DFT results

Task: estimate the PBE result for trigonal N₃NbTi₂ [P3̄m1] ((0001)-plane biaxial strain: -1%).
Answer: volume per atom 10 A^3/atom

Q: What does PBEsol give for monoclinic GeO₈Si₃ [C2] ((001)-plane biaxial strain: +0.8%)?
A: The volume per atom is 15 A^3/atom.

Q: What does optB88-vdW give for hexagonal Nb₄OP₂ [P6̄m2] (pressurized to 2 GPa)?
A: The volume per atom is 16 A^3/atom.

Task: estimate the PET-OMAD-S (machine-learned potential) result for trigonal CdSeTeZn [P3m1] ((112̄0)-plane biaxial strain: +1.5%).
Answer: volume per atom 29 A^3/atom

Task: estimate the MEAM (force field) result for hexagonal Co₅Pd [P6̄m2] ((112̄0)-plane biaxial strain: +1.2%).
Answer: volume per atom 12 A^3/atom

Task: estimate the PBE+U result for NaNiAs3O9 [P-6c2].
Answer: volume per atom 15 A^3/atom

Q: What does PET-OMat-S (machine-learned potential) give for orthorhombic O₂SZn₃ [Cmc2₁]?
A: The volume per atom is 15 A^3/atom.

Task: estimate the PBE result for γ-Fe (remark: not the ground state).
Answer: volume per atom 11 A^3/atom
Experiment gives Fe (Fm-3m) a volume of 11.58 Å³/atom (diffraction).

Q: What does PBE give for orthorhombic KO₆ScSn₂ [Amm2]?
A: The volume per atom is 14 A^3/atom.

Q: What does vdW-DF2 give for tetragonal Ba₂O₆PbZr [P4/mmm]?
A: The volume per atom is 17 A^3/atom.

Q: What does CHGNet 0.3.0 (machine-learned potential) give for Ga3AlSb3As [Amm2] (+2.4% biaxial strain in the (001) plane)?
A: The volume per atom is 28 A^3/atom.

Q: What does GFN1-xTB (tight binding) give for trigonal SiSn [P3̄m1]?
A: The volume per atom is 26 A^3/atom.

Q: What does PBEsol give for delafossite ScCuO2 [R-3m]?
A: The volume per atom is 13 A^3/atom.
Measurements on ScCuO2 (R-3m) find a volume of 12.75 Å³/atom (diffraction).

Q: What does PBE give for rhombohedral AgCuNi₄Sn₂ [R3̄m] (uniaxial strain ∥ [0001]: +1.5%)?
A: The volume per atom is 14 A^3/atom.

Q: What does PBE give for cubic B₆Co₂₂In [Fm3̄m]?
A: The volume per atom is 10 A^3/atom.

Q: What does EDIP (force field) give for hexagonal diamond Si [P6₃/mmc]?
A: The volume per atom is 20 A^3/atom.
Measurements on Si (Fd-3m) find a volume of 20.02 Å³/atom (298 K, diffraction).

Q: What does LDA give for hexagonal GePt [P6₃mc]?
A: The volume per atom is 16 A^3/atom.
Experimentally, GePt (Pnma) has a volume of 16.14 Å³/atom (diffraction).

Task: estimate the PBE result for orthorhombic Fe₆MnPt [Cmmm] (pressurized to 3 GPa).
Answer: volume per atom 12 A^3/atom

Q: What does SevenNet-0 (machine-learned potential) give for hexagonal In₄O₄SSe [P6̄m2] ((0001)-plane biaxial strain: +0.5%)?
A: The volume per atom is 16 A^3/atom.

Task: estimate the PBE result for TaVCN [P4/mmm].
Answer: volume per atom 10 A^3/atom

Q: What does PBEsol+D3(BJ) give for monoclinic CNa₂O₃ [C2/m] ((001)-plane biaxial strain: -1.5%)?
A: The volume per atom is 11 A^3/atom.
Experimentally, unstrained CNa2O3 (C2/m) has a volume of 11.56 Å³/atom (295 K, diffraction).

Q: What does PET-OMAD-S (machine-learned potential) give for tetragonal GeSc₂Te₄ [I4̄m2]?
A: The volume per atom is 28 A^3/atom.

Task: estimate the PET-OMAD-S (machine-learned potential) result for trigonal Li₁₃Sn₅ [P3̄m1].
Answer: volume per atom 17 A^3/atom
Experimentally, it has a volume of 18.20 Å³/atom (diffraction).

Task: estimate the PBE result for SrZrGe2Si2 [Imm2].
Answer: volume per atom 22 A^3/atom